Computed values

At the HISS level, Ga4Al4Se7S (space group P3m1, No. 156) (+3% biaxial strain in the (0001) plane) shows a calculated minimum direct energy gap of 1.609 eV.

According to r²SCAN, C22H18N2O2S4 (space group P21/c) has a calculated minimum direct energy gap of 1.528 eV.

At the r²SCAN level, Sc4SnSe3 (space group Cmmm, No. 65) (-1.5% biaxial strain in the (010) plane) shows a density of states within about 0.2 eV of the Fermi energy of 0.436 states/eV per atom, an energy relative to the unstrained structure of 6.442 meV/atom and an average in-plane normal stress (+ tensile, − compressive) of -3.321 GPa.

At the GGA-PBEsol level, HfGeO4 (space group I41/amd, No. 141) shows an electron effective mass m* of 0.44 m₀.

At the rev-vdW-DF2 level, TaW3Se8 (space group P-6m2, No. 187) (-2% uniaxial strain along [11-20]) shows a volume per atom of 20.7 Å³ per atom.

At the r²SCAN level, FePdNi (space group P-6m2, No. 187) shows a volume per atom of 12.7 Å³ per atom.

At the r²SCAN level, Sr2SnTe3 (space group P-3m1, No. 164) shows a formation energy from the elements of -1.41 eV/atom.

At the SevenNet-0 (machine-learned potential) level, Y3PdNiCuSi3 (space group P-6) shows a formation energy from the elements of -0.72 eV/atom.

According to optB88-vdW, TaRuAgO6 (space group P312, No. 149) has a density of states within about 0.2 eV of the Fermi energy of 0.512 states/eV per atom, a spin polarization near E_F of 10.26 % and a highest spin moment of any atom of 0.945 μB.

At the rev-vdW-DF2 level, Ag2MoBr6 (space group R-3) (-0.5% uniaxial strain along [11-20]) shows a density of states within about 0.2 eV of the Fermi energy of 0.522 states/eV per atom, a spin polarization near E_F of 99.86 %, a highest spin moment of any atom of 1.776 μB, an energy relative to the unstrained structure of 0.074 meV/atom and a uniaxial stress σ (positive in tension) of -0.130 GPa.

According to mBEEF, ScHfNO2 (space group I212121) (+2% biaxial strain in the (001) plane, other dimensions held) has an orientationally averaged effective hole mass (harmonic average) of 0.981 m₀.

According to r²SCAN, SrAgAl3Ga3 (space group P4mm, No. 99) (-0.5% biaxial strain in the (100) plane) has a volume per atom of 20.2 Å³ per atom.

At the HSE level, MnAlB (space group C2/m, No. 12) (+3.6% biaxial strain in the (001) plane) shows a calculated minimum direct energy gap of 0.826 eV, an energy relative to the unstrained structure of 29.81 meV/atom and an average in-plane normal stress (+ tensile, − compressive) of 12.37 GPa.

According to PBEsol+DMFT, gamma-TiAl has a largest screened d-shell local moment in the paramagnetic phase of 0.308 μB, a largest instantaneous d-shell magnetic moment of 1.660 μB and a quasiparticle mass enhancement of 1.301.

According to r²SCAN, Cs2LiCrH6 (space group P-3m1, No. 164) (spins alternating (10-11) planes) has a highest spin moment of any atom of 3.018 μB and a ΔE vs. ferromagnetic start of 0.63 meV per Cr atom.

At the HSE level, LiSc2BiO6 (space group R3, No. 146) (-1.5% biaxial strain in the (0001) plane) shows an electron effective mass m* of 0.76 m₀.

According to GGA-PBEsol, GdLa2O4Cl (space group P4/mmm, No. 123) has a formation energy from the elements of -3.31 eV/atom.

According to LDA, MnPd2Ga (space group I4/mmm, No. 139) has an element-resolved orbital moment for the most magnetic element of 0.043 μB.

At the r²SCAN level, Ga4BN2P3 (space group R3m, No. 160) shows a density of states within about 0.2 eV of the Fermi energy of 0.067 states/eV per atom.

According to GGA-PBEsol, InSnBi (space group Pnma, No. 62) (+1.5% biaxial strain in the (010) plane) has a density of states within about 0.4 eV of the Fermi energy of 0.508 states/eV per atom.

According to SevenNet-l3i5 (machine-learned potential), Mn4FeCo3 (space group Pmmm) has a frequency of the lowest Γ-point optical mode (negative values denote imaginary frequencies) of -101.8 cm⁻¹.

At the GGA-PBEsol level, Mn2In (space group Cmcm, No. 63) (remark: not the ground state) shows a formation energy from the elements of 0.35 eV/atom.

At the ωB97X level, Sb2Ga2SSe5 (space group Cm, No. 8) (+1.5% uniaxial strain along [001]) shows a calculated bandgap of 5.22 eV.

According to PET-OMat-S (machine-learned potential), MgLi2SiS4 (space group C2, No. 5) has a ΔE relative to the I-42m configuration of -8.795 meV/atom.

At the rMS-RPBEl level, Ti2CrMo (space group P4/mmm, No. 123) shows a net magnetic moment μ of 0.67 μB/atom.

According to GGA-PBEsol, PdPt2Sb2 (space group R-3m, No. 166) has a formation energy from the elements of -0.40 eV/atom.

At the PBEsol+D4 level, CO2 (space group R-3m, No. 166) (at 1.5 GPa) shows a volume per atom of 12.8 Å³ per atom. Experimentally, CO2 (Pa-3) at ambient pressure has a volume of 14.82 Å³/atom (150 K, diffraction).

At the GGA-PBEsol level, K2TiWN4 (space group I-4, No. 82) shows a formation energy from the elements of -0.86 eV/atom.

At the r2SCAN+rVV10 level, SnHfSSe3 (space group Pm) shows a bulk modulus B of 32 GPa.

At the GGA-PBEsol level, Cu9In4 (space group P-43m, No. 215) (at 10 GPa) shows a volume per atom of 13.3 Å³ per atom.

At the GGA-PBEsol level, SnSi7C3Ge5 (space group R3m, No. 160) (+2.25% shear strain between [1-100] and [11-20]) shows a density of states within about 0.4 eV of the Fermi energy of 0.136 states/eV per atom, an energy relative to the unstrained structure of 1.140 meV/atom and a shearing stress of 1.000 GPa.

At the HSE level, KAgC2N2 (space group R-3m, No. 166) (-1% uniaxial strain along [1-100]) shows a calculated bandgap of 4.63 eV.